Calculated properties

rutile GeO₂ (space group P4₂/mnm) | GGA-PBEsol | elastic tensor component C33 533.3 GPa | elastic tensor component C44 142.2 GPa | Voigt-Reuss-Hill Poisson ratio ν_VRH 0.258 | longitudinal sound speed in the polycrystalline material 8.152 km s⁻¹ | vt (polycrystal) 4.659 km s⁻¹ | Debye temperature from elastic constants 729.6 K [measured: C33 = 599.4 GPa (single crystal, ultrasonics), C44 = 161.5 GPa (single crystal, ultrasonics), Poisson's ratio = 0.26 (tetragonal), longitudinal speed of sound = 8.56 km/s (rutile, 293 K, Hill average of single-crystal elastic constants, ultrasonic pulse), transverse speed of sound = 4.902 km/s (rutile, 293 K, Hill average of single-crystal elastic constants, ultrasonic pulse), Debye temperature = 870 K (tetragonal)]
SnGeSi4 (space group I-4m2) | LDA | elastic tensor component C33 138.2 GPa | elastic tensor component C44 66.09 GPa | Voigt-Reuss-Hill Poisson ratio ν_VRH 0.223 | empirically estimated Vickers hardness 8.369 GPa | longitudinal sound speed in the polycrystalline material 6.361 km s⁻¹ | vt (polycrystal) 3.797 km s⁻¹
tetragonal Al₃CoNiRu (space group P4mm) | r²SCAN | elastic tensor component C33 352.2 GPa | elastic tensor component C44 132.4 GPa | Drude ħω_p (rms average over x, y and z) 4.116 eV | intraband plasma frequency ωp (E ∥ ab) 4.415 eV | Drude plasma energy ħω_p along the c axis 3.441 eV | ρ × λ (directional average) 16.16 10⁻¹⁶ Ω m²
wurtzite OZn (space group P6₃mc), (0001)-plane biaxial strain: +1% | GGA-PBEsol | elastic tensor component C33 197.6 GPa | elastic tensor component C44 37.16 GPa | elastic strain energy 1.122 meV per atom | average of the two in-plane principal stresses (tension taken as positive) 2.128 GPa | Voigt-Reuss-Hill Poisson ratio ν_VRH 0.369 | longitudinal sound speed in the polycrystalline material 5.850 km s⁻¹ [measured: OZn (P63mc): C44 = 42.5 GPa (at room temperature, on a single crystal); unstrained OZn (P63mc): C33 = 210.9 GPa (single crystal, 300 K), longitudinal speed of sound = 6350 m/s, or 6.35 km/s; unstrained OZn (wurtzite, P63mc): Poisson's ratio = 0.35 (single crystal, average computed from measured stiffnesses)]
tetragonal C₂NTi₂V (space group I4mm) | GGA-PBEsol | elastic tensor component C33 576.2 GPa | elastic tensor component C44 192.5 GPa | Drude ħω_p (rms average over x, y and z) 5.085 eV | intraband plasma frequency ωp (E ∥ ab) 5.443 eV | Drude plasma energy ħω_p along the c axis 4.282 eV | ρ × λ (directional average) 9.279 10⁻¹⁶ Ω m²
ZrV2C3 (space group I4/mmm) | r²SCAN | elastic tensor component C33 535.7 GPa | elastic tensor component C44 169.0 GPa | Drude ħω_p (rms average over x, y and z) 4.905 eV | intraband plasma frequency ωp (E ∥ ab) 4.788 eV | Drude plasma energy ħω_p along the c axis 5.131 eV | ρ × λ (directional average) 8.668 10⁻¹⁶ Ω m²
tetragonal C₃NbTa₂ (space group I4/mmm) | r²SCAN | elastic tensor component C33 734.9 GPa | elastic tensor component C44 192.0 GPa | Drude ħω_p (rms average over x, y and z) 7.099 eV | intraband plasma frequency ωp (E ∥ ab) 8.133 eV | Drude plasma energy ħω_p along the c axis 4.347 eV | ρ × λ (directional average) 8.851 10⁻¹⁶ Ω m²
RbO3Cl (space group R3m) | GGA-PBEsol | elastic tensor component C33 15.08 GPa | elastic tensor component C44 11.31 GPa | Voigt-Reuss-Hill Poisson ratio ν_VRH 0.253 | longitudinal sound speed in the polycrystalline material 3.030 km s⁻¹ | vt (polycrystal) 1.743 km s⁻¹ | Debye temperature from elastic constants 223.0 K